r2SCAN+D4 gives CsAcTeSe [R3m] a calculated lowest direct band-gap energy E_dir of 2.637 eV.

HSE06 gives the lithium titanium nitride Li2TiN2 [P-3m1] (+2.4% strain along [1-100], no Poisson relaxation) a calculated lowest direct band-gap energy E_dir of 2.434 eV.

optPBE-vdW predicts that ordered In0.2Ga0.6Al0.2N [R3m] has a calculated lowest direct band-gap energy E_dir of 0.679 eV.

HSE06 predicts that ordered In0.5Al0.5As0.5Sb0.5 [Pmm2] ((100) biaxial strain, ε_∥ = -3.6%, ε_⊥ = 0) has a calculated lowest direct band-gap energy E_dir of 1.176 eV.

MS-PBEl gives chalcopyrite CuBS2 ((110) biaxial strain, ε_∥ = +3%, ε_⊥ = 0) a calculated lowest direct band-gap energy E_dir of 2.101 eV. Experimentally, CuBS2 (I-42d) has an optical gap of 3.61 eV (at an unstated temperature, by diffuse reflectance, on a powder).

PBEsol+D3(BJ) gives CsSnTlCl6 [P312] a calculated lowest direct band-gap energy E_dir of 1.600 eV.

DSH gives SrGeNb2O8 [C2/m] a calculated lowest direct band-gap energy E_dir of 7.669 eV.

HSE06 gives the sodium thorium arsenide Na2ThAs2 [P-3m1] a calculated lowest direct band-gap energy E_dir of 2.090 eV.

GLLB-SC gives the scandium calcium bismuth oxide ScCa2BiO6 [R3] (strained +3.38% in shear between [0001] and [11-20]) a calculated lowest direct band-gap energy E_dir of 4.532 eV.

DD-PBE0 gives SnPbGe4S2Te4 [Cm] a calculated lowest direct band-gap energy E_dir of 0.786 eV.

MN15-L predicts that chalcopyrite lithium indium ditelluride (+0.8% (110) biaxial strain) has a calculated lowest direct band-gap energy E_dir of 1.859 eV. Experimentally, unstrained LiInTe2 (tetragonal, I-42d) has a band gap of 1.5 eV (direct).

HSE06 gives Rb2SeCl6 [Fm-3m] (fixed Rb2SnCl6 cell) a calculated lowest direct band-gap energy E_dir of 3.510 eV.

WC gives ordered BeGeP1.5Sb0.5 [C2] a calculated lowest direct band-gap energy E_dir of 0.755 eV.

HSEsol predicts that marcasite ferrous disulfide [Pnnm] has a calculated lowest direct band-gap energy E_dir of 2.999 eV.

HSE06 predicts that YAgSSe [Cmm2] (+2.25% [010] uniaxial strain) has a calculated lowest direct band-gap energy E_dir of 1.825 eV.

B3PW91 predicts that In5AlAs2Sb4 [P3m1] has a calculated lowest direct band-gap energy E_dir of 0.429 eV.

optB88-vdW predicts that ordered Sn0.125Ge0.25Si0.625 [Pmm2] has a calculated lowest direct band-gap energy E_dir of 0.556 eV.

HSE06 gives ordered Sn0.75Ge0.25O2 [P-4m2] (under 2.5 GPa pressure) a calculated lowest direct band-gap energy E_dir of 3.705 eV.

r2SCAN+rVV10 gives Zn2La2CuAgP4 [Cm] a calculated lowest direct band-gap energy E_dir of 0.385 eV.

HSE06 gives the indium aluminum phosphide InAl2P3 [I-4m2] (under 4 GPa pressure) a calculated lowest direct band-gap energy E_dir of 2.481 eV.

TM predicts that wurtz-stannite MgCu2SiSe4 (-1.2% [010] uniaxial strain) has a calculated lowest direct band-gap energy E_dir of 1.116 eV.

EV93 gives ordered In0.5Ga0.5S0.75Se0.25 [Cm] (+3% (100) biaxial strain) a calculated lowest direct band-gap energy E_dir of 0.928 eV.

HSE06 predicts that the calcium zinc oxide Ca3ZnO4 [Cmmm] (-2.4% [001] uniaxial strain) has a calculated lowest direct band-gap energy E_dir of 4.688 eV.

HSE06 predicts that Cd4Hg4S7Se [P3m1] has a calculated lowest direct band-gap energy E_dir of 1.010 eV.